r2SCAN meta-GGA gives Cu3NbTeSe3 in R3m (remark: without LO-TO splitting) a highest zone-center phonon frequency of 313 cm-1.
r2SCAN meta-GGA predicts that cotunnite-type ZrO2 (remark: without LO-TO splitting) has a highest zone-center phonon frequency of 691 cm-1. When ZrO2 (monoclinic, P21/c) is measured, the highest zone-centre phonon is 753 cm⁻¹ (powder, Raman spectroscopy).
r2SCAN+rVV10 gives K2MoSe4 in P21/m (remark: without LO-TO splitting) a highest zone-center phonon frequency of 357 cm-1.
r2SCAN meta-GGA gives NaBCl4 in I-42m (remark: without LO-TO splitting) a highest zone-center phonon frequency of 655 cm-1.
r2SCAN+rVV10 gives V2O5 in Pnma (remark: without LO-TO splitting) a highest zone-center phonon frequency of 1104 cm-1. Measurements on V2O5 (Pmmn) find a highest zone-centre phonon of 992 cm⁻¹ (Raman spectroscopy).
r2SCAN+rVV10 predicts that perovskite KMgF3 in Pm-3m (remark: without LO-TO splitting) has a highest zone-center phonon frequency of 491 cm-1. Experiment gives KMgF3 (Pm-3m) a highest zone-centre phonon of 457 cm⁻¹ (at room temperature, by far-infrared reflectivity, on a single crystal).
HSE06 hybrid DFT gives Li2Mg(CN2)2 in P-3m1 (remark: without LO-TO splitting) a highest zone-center phonon frequency of 2290 cm-1.
r2SCAN meta-GGA gives HgZn3S4 in I-42m (remark: without LO-TO splitting) a highest zone-center phonon frequency of 331 cm-1.
r2SCAN+rVV10 predicts that KCu2NbS4 in P2 (remark: without LO-TO splitting) has a highest zone-center phonon frequency of 439 cm-1.
r2SCAN+rVV10 predicts that RbNaZn2P2 in Pmma (remark: without LO-TO splitting) has a highest zone-center phonon frequency of 363 cm-1.
r2SCAN+rVV10 gives AuSc2GeTe5 in P2/m (remark: without LO-TO splitting) a highest zone-center phonon frequency of 253 cm-1.
r2SCAN+D4 predicts that Li2CN2 in I4/mmm (remark: without LO-TO splitting) has a highest zone-center phonon frequency of 2066 cm-1. Experimentally, Li2CN2 (I4/mmm) has a highest zone-centre phonon of 2035 cm⁻¹ (powder, diffuse-reflectance FTIR).
r2SCAN meta-GGA gives Sr2ZnTeO6 in C2/m (remark: without LO-TO splitting) a highest zone-center phonon frequency of 737 cm-1.
r2SCAN meta-GGA gives Na2SO4·H2O in P21 (remark: without LO-TO splitting) a highest zone-center phonon frequency of 3672 cm-1.
r2SCAN meta-GGA gives PbBPO5 in P3121 (remark: without LO-TO splitting) a highest zone-center phonon frequency of 1172 cm-1.
r2SCAN meta-GGA predicts that K3ScSi2O7 in P63/mmc (remark: without LO-TO splitting) has a highest zone-center phonon frequency of 1090 cm-1.
r2SCAN meta-GGA gives orthorhombic LaLuO3 (remark: without LO-TO splitting) a highest zone-center phonon frequency of 633 cm-1.
r2SCAN meta-GGA gives NaGaO2 in R-3m (remark: without LO-TO splitting) a highest zone-center phonon frequency of 576 cm-1.
r2SCAN meta-GGA predicts that CsNa2BN2 in I4/mmm (remark: without LO-TO splitting) has a highest zone-center phonon frequency of 1663 cm-1.
r2SCAN meta-GGA gives LiY2AgS4 in C2/m (remark: without LO-TO splitting) a highest zone-center phonon frequency of 285 cm-1.
HSE06 hybrid DFT predicts that HgBO2 in C2 (remark: without LO-TO splitting) has a highest zone-center phonon frequency of 1413 cm-1.
r2SCAN meta-GGA predicts that LiScS2 in Cmmm (remark: without LO-TO splitting) has a highest zone-center phonon frequency of 312 cm-1.
r2SCAN meta-GGA gives ZrO(SO4) in I-4m2 (remark: without LO-TO splitting) a highest zone-center phonon frequency of 1102 cm-1.
DFT (PBEsol) predicts that brannerite-type ZnV2O6 in C2/m (remark: without LO-TO splitting) has a highest zone-center phonon frequency of 920 cm-1. Experimentally, it has a highest zone-centre phonon of 914 cm⁻¹ (powder, Raman).